Ge1 Mg1 N2 in P3m1, [1-100], [0001] shear strain component = +4.5% by PET-MAD-S 1.6+D3(BJ) (machine-learned potential) (remark: without LO-TO splitting) → maximum zone-center phonon frequency (no LO-TO splitting) 857 cm⁻¹
Ge3 Si1 in P-4m2, +3.6% (001) biaxial strain, out-of-plane dimension fixed by LDA (remark: without LO-TO splitting) → maximum zone-center phonon frequency (no LO-TO splitting) 375 cm⁻¹
I1 P1 Pb1 Sr1 in Pmm2 by PBE+D3(BJ) (remark: without LO-TO splitting) → maximum zone-center phonon frequency (no LO-TO splitting) 273 cm⁻¹
NbWS4 in Cm by GFN1-xTB (tight binding) (remark: without LO-TO splitting) → maximum zone-center phonon frequency (no LO-TO splitting) 399 cm⁻¹
TiSi in Cmmm, +1.6% biaxial strain in the (010) plane by PBEsol (remark: without LO-TO splitting) → maximum zone-center phonon frequency (no LO-TO splitting) 350 cm⁻¹
Al3PAsSb in Imm2 by PBE (remark: without LO-TO splitting) → maximum zone-center phonon frequency (no LO-TO splitting) 393 cm⁻¹
TiPd3 in Pm-3m, on the lattice of TiRh3 by PBEsol (remark: without LO-TO splitting) → maximum zone-center phonon frequency (no LO-TO splitting) 247 cm⁻¹
Al1 Sb1 in F-43m by LDA (remark: without LO-TO splitting) → maximum zone-center phonon frequency (no LO-TO splitting) 322 cm⁻¹ [expt.: highest zone-centre phonon 319 cm⁻¹ (infrared reststrahlen reflectivity)]
Au1 Li1 S2 in C2/c by SevenNet-0 (machine-learned potential) (remark: without LO-TO splitting) → maximum zone-center phonon frequency (no LO-TO splitting) 335 cm⁻¹
B1 O4 Sb1 in I41/amd by r²SCAN+D3(BJ) (remark: without LO-TO splitting) → maximum zone-center phonon frequency (no LO-TO splitting) 984 cm⁻¹
Ga1 Se1 in C2/m by LDA (remark: doubtful: it relaxed to a cell whose proportions differ from the given one's by over 8%; without LO-TO splitting) → maximum zone-center phonon frequency (no LO-TO splitting) 302 cm⁻¹ [expt.: Ga1 Se1 (ε, P-6m2): highest zone-centre phonon 308.6 cm⁻¹ (298 K, A1' mode, Raman)]
Lu1 O8 Si2 Ta1 in I-4 by MACE-MPA-0+D3(BJ) (machine-learned potential) (remark: without LO-TO splitting) → maximum zone-center phonon frequency (no LO-TO splitting) 854 cm⁻¹